We ran PBE on LaSb(BO3)2 in #2 and found that its ρ is 4.58 g/cc, its energy relative to competing phases is 43 meV per atom and its cohesion energy is 6.24 eV atom⁻¹.
When B4CO4 in #36 is calculated with HSE06, the calculated band gap E_g is 7.81 eV.
When cesium magnesium phosphide (CsMg4P3) in #123 is calculated with r2SCAN, the ε_elec from r2SCAN is 5.88.
We ran r2SCAN on yttrium thorium hafnium oxide (Y4Th2HfO12) in #2 and found that its calculated band gap E_g is 4.70 eV.
We ran HSE06 on sodium tetrafluoroborate in #31 and found that its calculated direct band gap is 10.64 eV.
When bismuth cobalt oxide (BiCo3O6) in #63 (NSP calculation) is calculated with r2SCAN+rVV10, the ρ is 7.14 g/cc and the cohesion energy is 4.78 eV atom⁻¹.
We ran r2SCAN+U on FeF4 in I4/m and found that its net spin moment is 0.27 Bohr magnetons per atom.
We ran r2SCAN on Dy4MoAl7 intermetallic in #216 and found that its ρ is 6.46 g/cc, its energy relative to competing phases is 45 meV per atom and its DOS at E_F is 0.62 per eV per atom.
We ran r2SCAN on manganese beryllium boride (MnBeB) in #62 and found that its net spin moment is 0.00 Bohr magnetons per atom.
We ran r2SCAN+rVV10 on Mn3Br2Cl5 in P-1 and found that its enthalpy of formation is -1.42 eV atom⁻¹.
When barium magnesium arsenide (BaMg2As2) in #139 is calculated with r2SCAN+rVV10, from the elastic constants, the polycrystalline longitudinal sound velocity is 4.26 km s⁻¹, the shear-wave speed in the polycrystal is 2.39 km s⁻¹ and the Debye temperature (T_D) derived from the elastic tensor is 261 K.
When potassium palladium phosphide (K2PdP2) in #63 is calculated with HSE06 under pressure (with r2SCAN+rVV10's cells and pressures), the dE_g/d(ln V) (HSE06) is 1.34 eV and the HSE06 volume deformation potential of the minimum direct band gap is 1.65 eV.
We ran r2SCAN+U on orthorhombic lanthanum ferrite in #62 and found that its calculated direct band gap is 2.68 eV.
We ran PBE on MoSi2-type Hf2Cu and found that its ρ is 12.33 g/cc, its energy relative to competing phases is -53 meV per atom, its cohesion energy is 5.61 eV atom⁻¹ and its DOS at E_F is 0.49 per eV per atom.
When beta-Cu(HCO2)2 is calculated with r2SCAN, the net spin moment is 0.00 Bohr magnetons per atom.
When Mn(CN2)2 in P-3m1 is calculated with r2SCAN+rVV10, the enthalpy of formation is 0.28 eV atom⁻¹.
We ran HSE06+D3 on chromium vanadate in #9 and found that its mean atomic volume is 9.8 Å³ per atom. In the lab, CrVO4 (Cmcm) shows a volume of 11.38 Å³/atom (diffraction).
We ran r2SCAN+rVV10 on manganese molybdenum oxide (Mn2MoO6) in #136 and found that its net spin moment is 0.00 Bohr magnetons per atom.
We ran r2SCAN on strontium manganite in #221 and found that its maximum local moment m_max is 2.39 μB, its saturation magnetization is 0.00 T and its energy of the lowest non-ferromagnetic order relative to the ferromagnetic state is -107 meV per magnetic atom. Experiment gives it an ordered moment of 2.6 μB (for Mn, 77 K, neutron diffraction).
When neodymium ruthenium osmium phosphide (Nd3Ru4Os2P6) in #139 is calculated with r2SCAN, the mean atomic volume is 16.9 Å³ per atom.
We ran r2SCAN on KIr4Ge2 in Cmmm and found that its mean atomic volume is 17.2 Å³ per atom.
We ran r2SCAN on iron zirconium nitride (Fe4ZrN5) in #82 (NSP calculation) and found that its ρ is 6.26 g/cc, its cohesion energy is 5.09 eV atom⁻¹ and its DOS at E_F is 0.602 per eV per atom.
When potassium tin arsenide (KSnAs) in #186 is calculated with PBE, the ρ is 3.94 g/cc and the cohesion energy is 2.74 eV atom⁻¹.
We ran r2SCAN+rVV10 on rubidium copper sulfide (RbCuS) in #194 (gap: HSE06, wavelength: 589, thickness: 500) and found that its calculated Kane energy E_P of the lowest direct interband transition is 2.13 eV.